{"formula": "InS", "sg": "R3m, rhombohedral", "experiment": "InS (Pnnm): highest zone-centre phonon = 317.6 cm⁻¹ (single crystal, 300 K, Raman scattering)", "xc": "PBE+D3(BJ)", "remark": "without LO-TO splitting", "highest phonon wavenumber at q = 0 (without LO–TO splitting) [cm^-1]": 290}
{"formula": "CsAgF3", "sg": "I4/mcm, tetragonal", "case": "+2.4% biaxial strain in (001), no Poisson relaxation", "xc": "PBEsol", "DOS within ~0.2 eV of EF [states/eV per atom]": 0.220, "total energy per atom referenced to zero strain [meV atom⁻¹]": 4.231, "mean biaxial stress (tension positive) [GPa]": 1.558}
{"formula": "tetragonal SrWO4", "case": "under 2 GPa pressure", "xc": "PET-OMAD-S (machine-learned potential)", "lowest optical phonon frequency at Γ (imaginary shown as negative) [cm^-1]": 62.10}
{"formula": "ordered In0.5Ga1.5O3", "sg": "Cm, monoclinic", "case": "under 3 GPa pressure", "xc": "PBEsol", "longest In bond length in the first coordination shell [Å]": 2.370, "relative change in volume ΔV/V0 [%]": -7.610}
{"formula": "Sr2ScAsO6", "sg": "P4/mmm", "xc": "WC", "remark": "doubtful: it includes the strain energy of another functional's geometry", "ΔEf [eV per atom]": -2.72}
{"formula": "wurtzite InN", "sg": "P63mc, hexagonal", "xc": "PET-MAD-S 1.6 (machine-learned potential)", "lowest optical phonon frequency at Γ (imaginary shown as negative) [cm^-1]": 87.25}
{"formula": "Sc2AlN3", "sg": "P-3m1, trigonal", "xc": "PET-OMat-S (machine-learned potential)", "average volume per atom [Å³ per atom]": 10.5}
{"formula": "BeZnSi2P4", "sg": "I-4, tetragonal", "case": "under 4 GPa pressure", "xc": "PBE", "remark": "doubtful", "conduction-band effective mass [m₀]": 0.46}